crystal; symmetry; system; method; result; measured
CdHgSSe; No. 6; Sb substitutional on Cd (site 1 of 2), substitution level 1/8; SevenNet-0 (machine-learned potential); substitution energy 1.08 eV; -
LiCaBi; Pnma; (100) surface, 7.7 Å film; DFT-PBEsol; surface energy 0.85 J/m2; -
A15 Nb3Sn; Pm-3n; -; r²SCAN+rVV10; formation energy -0.25 eV/atom; NbSn0.3333 (alloy, Pm-3n): formation enthalpy -21.59 kJ/mol (298 K, Knudsen effusion mass spectrometry at high temperature)
Nb2W2S5Te3; P3m1; Bi substituting for Nb (site 2 of 2), 1 in 6; HSE06+D3(BJ); density of states within about 0.4 eV of the Fermi level 0.351 states/eV per atom; -